At the PET-OMAD-S (machine-learned potential) level, CuRh₂N₂Cl₂ (R3m) shows a Hill shear modulus of 34.64 GPa, an aggregate Young's modulus Y (VRH) of 94.83 GPa, an elastic stiffness c11 of 184.6 GPa, an elastic stiffness c12 of 91.71 GPa, an elastic stiffness c13 of 83.11 GPa and an elastic stiffness c33 of 199.4 GPa.
At the BLYP level, HfV3O8 (Pmmm) (+4.5% biaxial strain in the (001) plane) shows a maximum atom-resolved spin moment of 1.166 Bohr magnetons.
According to LDA, ZrTiSe4 (P-4m2) has an electronic density of states near the Fermi level (within about 0.2 eV) of 0.150 states/eV per atom.
At the CHGNet 0.3.0 (machine-learned potential) level, TiCoNiSi₆ (titanium cobalt nickel silicide) (I4mm) (uniaxially strained by +3% along [100]) shows a cell volume per atom of 14 Å³/atom.
According to rSCAN, delta-tungsten mononitride (P6̄m2) has a cell volume per atom of 10 Å³/atom. Experiment gives it a volume of 10.23 Å³/atom (diffraction).
At the PBE+D3(BJ) level, HfSnS₂Se₂ (P3m1) shows a hole effective mass m_h* harmonically averaged over directions of 0.316 m_e.
At the PBEsol level, Ga4NAs2Sb (Pmm2) shows an electronic density of states near the Fermi level (within about 0.2 eV) of 0.155 states/eV per atom.
At the PBEsol level, Ba2BiTaO6 (R-3) (+2% biaxial strain in the (0001) plane, other dimensions held) shows a theoretical energy band gap of 2.6 eV. As measured, Ba2BiTaO6 (R-3) has a band gap of 3.2 eV (film, 40 nm, optical absorption).
According to PBE, Ge₂Sn₃SiN₈ (Pm) ((100) biaxial strain, ε = -0.75%) has a theoretical energy band gap of 0.9 eV.
According to PET-MAD-S 1.6 (machine-learned potential), tin antimonide (Fm3̄m) (using the SnAs cell parameters) has a compression modulus of 131 GPa.
At the PET-OMAD-S (machine-learned potential) level, HfTa₂Si₆ (hafnium tantalum silicide) (C222) shows a cell volume per atom of 15 Å³/atom.
At the PBEsol level, YbZrWO₆ (ytterbium zirconium tungsten oxide) (P4mm) shows a cell volume per atom of 13 Å³/atom.
According to PBE+U, the Eu-Os-Pt-Ga compound Eu₂Os₂PtGa₁₀ (P4/mbm) has an a-axis length of 8.955 Å and a lattice constant c of 6.737 Å.
According to PBE0@PBE, Sr3ZrHf2O9 (P4/mmm) (+3% biaxial strain in the (001) plane) has a theoretical energy band gap of 5.9 eV.
At the PBE level, rutile GeO2 (P42/mnm) (+1.5% biaxial strain in the (001) plane) (remark: doubtful) shows a low-frequency dielectric constant of 17. Experiment gives unstrained GeO2 (P42/mnm) a static permittivity of 14.5 (single crystal, in the basal plane, infrared reflectance).
At the PBE level, Li2AgSb (Cmcm) (remark: without LO-TO splitting) shows a highest Γ-point phonon frequency of 355 cm⁻¹.
At the LDA level, Ba₂InSbSe₅ (Cmc2₁) shows a cell volume per atom of 29 Å³/atom. As measured, it has a volume of 29.56 Å³/atom (153 K, diffraction).
According to LDA, a sheet of antimony tritelluride (uniaxial ΔL/L_0 = +4% along the in-plane direction orthogonal to a shortest lattice vector) has a lateral strain ε_lat (in-plane) of -0.611 %.
According to PBE, MnCo7 (Cmm2) (+3% uniaxial strain along [100]) has an electronic density of states near the Fermi level (within about 0.2 eV) of 1.256 states/eV per atom, an electron spin polarization in an energy window around E_F of -30.61 %, a maximum atom-resolved spin moment of 2.669 Bohr magnetons, a total energy per atom referenced to zero strain of 5.474 meV atom⁻¹ and a stress along the uniaxial loading direction (positive for tension) of 4.179 GPa.
According to PBE, FeGe2 (Fmmm) (at 5 GPa) has an electronic density of states near the Fermi level (within about 0.4 eV) of 0.450 states/eV per atom and a maximum atom-resolved spin moment of 1.238 Bohr magnetons. As measured, FeGe2 (tetragonal Al2Cu type, I4/mcm) at ambient pressure has an ordered moment of 1.2 μB (for Fe).
According to MACE-MPA-0 (machine-learned potential), a sheet of carbon has an in-plane ⟨Y_2D⟩ of 283.9 N/m.
According to rev-vdW-DF2, NbSTe (P-6m2) (P-6m2 order with 5% unlike pairs) (remark: doubtful: it includes the strain energy of another functional's geometry) has an E_form of -0.7 eV/atom.
At the PBEsol level, CdMnTe₂ (cadmium manganese telluride) (Cm) (shear strain of +1.5% between the [100] and [010] directions) shows a maximum atom-resolved spin moment of 4.116 Bohr magnetons, a total energy per atom referenced to zero strain of 0.290 meV atom⁻¹ and a shear component of the stress tensor of 0.196 GPa.
According to r2SCAN, phi-AgIn2 (I4/mcm) (+1.6% biaxial strain in the (001) plane, other dimensions held) has a mean nearest-neighbour distance of 2.957 Å.